Simulation summary

mercury dichloride in P3m1
functional: HSE06 hybrid DFT
calculated band gap: 3.30 eV
experiment: HgCl2 (Pnma): optical gap = 4.45 eV (300 K, optical absorption edge)

SrAg2S2 in P-3m1
functional: HSE12
calculated band gap: 2.17 eV